With DFT-HSE06, we obtain for W2CoNiSi2 (R-3m) (on the lattice of Ta2CoNiSi2) a density of states within about 0.2 eV of the Fermi level of 0.554 states/eV per atom. Calculations on Ba6SnO8 (Fm-3m) (-1.5% biaxial strain in the (001) plane) with DFT-HSE06 yield a calculated smallest direct gap of 2.866 eV and a mean in-plane stress, positive in tension of -2.392 GPa. With DFT-r2SCAN, we obtain for tetragonal Ga₂In₂PSb₃ (P4̄m2) a volume of 30 Å³ per atom. Calculations on orthorhombic TiSb₄ (Ibam) (constrained to the TiBi₄ lattice) with r2SCAN+D3(BJ) yield a mean distance to the nearest neighbour of 2.884 Å and a mean distance from the Sb site to its 2 nearest neighbours of 2.894 Å. With SCAN, we obtain for hexagonal SrNa₄CS (P6̄m2) (remark: doubtful: it includes the strain energy of another functional's geometry) an energy of formation of 0.0 eV per atom. With SCAN+rVV10, we obtain for tetragonal PuO₂ (I4₁/amd) (remark: doubtful) a density of states within about 0.2 eV of the Fermi level of 0.849 states/eV per atom and a spin polarisation near the Fermi level of 100 %. Calculations on rhombohedral Ga₅N₃P₂ (R3m) with DFT (LDA) (remark: doubtful: it includes the strain energy of another functional's geometry) yield an energy of formation of -0.5 eV per atom. Calculations on monoclinic C₄Te₆ (P2₁/c) with DFT-PBEsol yield a mean electron mass of 0.60 electron masses. With optB86b-vdW, we obtain for hexagonal Hg₃S₂Se (P6₃mc) (under 2 GPa pressure) a volume of 27 Å³ per atom. Calculations on tetragonal VN (I4₁md) with GAM yield a volume of 9 Å³ per atom. Measurements on VN (Fm-3m) find a volume of 8.77 Å³/atom (diffraction). Calculations on rhombohedral Al₂In₆Sb₃As₅ (R3m) (under 1 GPa pressure) with PET-MAD-S 1.6 (machine-learned potential) yield a volume of 29 Å³ per atom. With DFT-HSE06, we obtain for TaVSi2As2 (P4mm) a density of states within about 0.2 eV of the Fermi level of 0.160 states/eV per atom.